At the DFT (PBEsol) level, WMn4Al (F-43m) shows a cell volume per atom of 11.8 Å³ per atom.
At the DFT (PBEsol) level, WTiCrC3 (P3m1) shows a cell volume per atom of 9.6 Å³ per atom.
At the PET-OMat-S (machine-learned potential) level, NbRh2Co (P4/mmm) shows a cell volume per atom of 14.0 Å³ per atom.
In experiments on PbCO3 (Pnma), the volume is 13.54 Å³/atom (diffraction). At the HSE06 hybrid DFT level, PbCO3 (lead carbonate) (Pmmn) shows a cell volume per atom of 13.0 Å³ per atom.